Calculated properties

Formula	Symmetry	Case	observed	Theory	Remark	Volume [Å³ per atom]
Mg₂O₆SiSn	R3, No. 146	uniaxial [0001] strain of -3%	-	MACE-MPA-0 (machine-learned potential)	-	10.1
L10 NiFe	P4/mmm	+2% biaxial strain in the (110) plane	unstrained NiFe (P4/mmm): volume 11.49 Å³/atom (diffraction)	MEAM (force field)	-	11.7
ordered MoS₁.₇₅Se₀.₂₅	Pm, No. 6	uniaxial [010] strain of +0.75%	-	GFN1-xTB (tight binding)	doubtful: it relaxed to a cell whose proportions differ from the given one's by over 8%	18.3
Al₂GaInP₄	Pmm2, No. 25	-	-	PBEsol	-	21.5
AgCuAs2Te2	Pmn21	-	-	r2SCAN+D4	-	26.4
Ag₂AuBi₂	Cmce, No. 64	ε_biax = -1.2% in the (100) plane	-	PET-OMAD-S (machine-learned potential)	-	22.2
WMoO6	P4/mmm	at 12 GPa	-	PBEsol	-	13.1
TaReSi	Ima2	+1.5% biaxial strain in the (100) plane	-	PET-MAD-S 1.6 (machine-learned potential)	-	15.0
Cu₃Mn₂Ni₃	P4mm, No. 99	-	-	PBEsol	-	11.3
w-BN	P63mc	+3% uniaxial strain along [0001]	unstrained BN (F-43m): volume 5.91 Å³/atom (diffraction)	r2SCAN	-	6.1
BiIn₂Sb	P4mm, No. 99	-	-	PBE+D3(BJ)	-	28.4
BrI₅Pb₃	P3m1, No. 156	-	-	optB88-vdW	-	43.5
C₄NbTa₂Ti	Cm, No. 8	ε_biax = -1.5% in the (010) plane	-	SevenNet-l3i5 (machine-learned potential)	-	10.8
KLiNb₂O₆	R3m, No. 160	R3m site ordering, fraction of unlike pairs = 40%	-	r2SCAN	-	15.6
GeSc₂Te₄	I4̄m2, No. 119	-	-	PBE	-	29.6
B₂NP	P6̄m2, No. 187	-	-	PBE+D3(BJ)	-	13.1